Computed values

NaLa3CdO6 (R-3c) was studied in DFT (r2SCAN), where its volume equals 14.9 Å³/atom.

Ta4CN3 (P63/mmc) was studied in DFT (r2SCAN), where its volume equals 10.9 Å³/atom.

Within r2SCAN+rVV10, Na3AsTe3 (P213) is found to have a volume of 30.0 Å³/atom.

MnAl (Pnma) was studied in DFT (r2SCAN), where its volume equals 14.0 Å³/atom.

ZrAuIn (F-43m) was studied in DFT (r2SCAN), where its volume equals 22.5 Å³/atom.

SrCaNCl (R3m) was studied in r2SCAN+rVV10, where its volume equals 20.6 Å³/atom.

Within r2SCAN+rVV10, LiB6C (Amm2) is found to have a volume of 7.6 Å³/atom.

Within r2SCAN+rVV10, Rb4Y2ZnHfO8 (Cmce) is found to have a volume of 15.7 Å³/atom.

wolframite-type MgMoO4 was studied in DFT (r2SCAN), where its volume equals 10.9 Å³/atom. Experiment gives MgMoO4 (C2/m) a volume of 13.23 Å³/atom (293 K, diffraction).

NaCu3O4 (Pmmm) was studied in DFT (r2SCAN), where its volume equals 10.7 Å³/atom.

Within DFT (r2SCAN), IrBH (P4/nmm) is found to have a volume of 12.4 Å³/atom.

Dy8Si8O27 (P2/m) was studied in DFT (r2SCAN), where its volume equals 13.2 Å³/atom.

BaZr6Pb (Cmcm) was studied in DFT (r2SCAN), where its volume equals 27.5 Å³/atom.

Within hybrid DFT (HSE06), InAlP2 (Pmn21) is found to have a volume of 22.9 Å³/atom.

Within DFT (r2SCAN), Ti3B20O6N20 (P1) is found to have a volume of 9.9 Å³/atom.

Within DFT (r2SCAN), TaNb38O40 (P4) is found to have a volume of 12.4 Å³/atom.